With DFT-HSE06, we obtain for Ga<sub>4</sub>Al<sub>3</sub>P<sub>2</sub>As<sub>5</sub> [Imm2] a lattice parameter a of 3.970 Å, a b-axis lattice constant of 3.970 Å, a lattice parameter c of 39.27 Å, a density ρ of 4.274 g/cm3, a mean nearest-neighbor separation of 2.422 Å and a minimum first-shell distance around P of 2.388 Å.
With SevenNet-l3i5+D3(BJ) (machine-learned potential), we obtain for C<sub>24</sub>F<sub>16</sub>N<sub>2</sub> [P2<sub>1</sub>/c] a lowest optical phonon frequency at Γ (imaginary shown as negative) of 17.47 1/cm.
Calculations on HgTa<sub>2</sub>O<sub>6</sub> [P4<sub>2</sub>/mnm] (+3% equibiaxial strain in (001)) with DFT-HSE06 yield a computed lowest direct bandgap of 3.743 eV, an E<sub>strain</sub> of 18.05 meV/atom and an average in-plane stress (tensile positive) of 7.909 GPa.
Calculations on Co4Cu5Ni [P2/m] (+1.6% uniaxial strain along [100], other dimensions held) with EV93 yield a DOS within ~0.2 eV of E<sub>F</sub> of 0.939 states/eV per atom, an electron spin polarization in an energy window around E<sub>F</sub> of -64.36 % and a max. atomic spin moment m<sub>s</sub> of 1.783 μB.
Calculations on Ti<sub>2</sub>CrAg [P4/mmm] with WC yield a computed VBM–CBM gap of 0.00 eV.
With mBJ, we obtain for Na<sub>3</sub>CrH<sub>6</sub> [C2/m] an electron effective mass of 1.75 m_0.
Calculations on Co<sub>5</sub>Ga<sub>4</sub>Al [P4/mmm] with DFT-r2SCAN (remark: doubtful: the average over energy may be far from the value at the Fermi level itself, and can even change the other way) yield a DOS within ~0.2 eV of E<sub>F</sub> of 0.551 states/eV per atom.
Calculations on Se<sub>2</sub>S [P2<sub>1</sub>] (external pressure of 8 GPa) with HSE06+D3 yield a cell volume per atom of 20.8 Å^3/atom.
Calculations on CdO [P6<sub>3</sub>mc] with CAM-B3LYP yield an energy at which optical absorption first reaches 10 per micrometre of 3.999 eV, a reflectivity at 589 nm of 10.37 %, an index of refraction at 589 nm of 1.950, an optical extinction coefficient at a wavelength of 589 nm of 0.000, an index of refraction at 193 nm of 1.726 and an optical extinction coefficient at a wavelength of 193 nm of 0.569. When CdO (Fm-3m) is measured, the refractive index is 2.49 (at 671 nm, lithium light).
With RPA@r²SCAN, we obtain for CaAl<sub>2</sub>ZrO<sub>6</sub> [R32] an E<sub>form</sub> of -3.37 eV/atom.
With DFT-PBEsol, we obtain for MnBi<sub>2</sub>FeO<sub>6</sub> [R-3] a DOS within ~0.2 eV of E<sub>F</sub> of 0.393 states/eV per atom, an electron spin polarization in an energy window around E<sub>F</sub> of -98.43 % and a max. atomic spin moment m<sub>s</sub> of 3.495 μB.
With DFT-r2SCAN, we obtain for CdZn4O5 [Immm] (remark: doubtful) a hole conductivity effective mass (directional harmonic mean) of 1.045 m_0.
With HSE06+D3(BJ), we obtain for C<sub>3</sub>H<sub>5</sub>N<sub>5</sub> [P2<sub>1</sub>/c] (external pressure of 2 GPa) a computed VBM–CBM gap of 4.87 eV.
With HSE06+D3(BJ), we obtain for C<sub>2</sub>H<sub>4</sub>N<sub>2</sub>S<sub>2</sub> [P2<sub>1</sub>/c] (external pressure of 4 GPa) an electron effective mass of 1.66 m_0.
With PET-OMat-S+D3(BJ) (machine-learned potential), we obtain for C<sub>2</sub>H<sub>16</sub>B<sub>9</sub>N [P2<sub>1</sub>] a cell volume per atom of 8.7 Å^3/atom. Measurements on it find a volume of 8.97 Å³/atom (293 K, diffraction).
Calculations on Mn<sub>5</sub>Ga [Cmmm] with optB86b-vdW yield a DOS within ~0.2 eV of E<sub>F</sub> of 1.027 states/eV per atom, an electron spin polarization in an energy window around E<sub>F</sub> of 37.04 % and a max. atomic spin moment m<sub>s</sub> of 2.582 μB.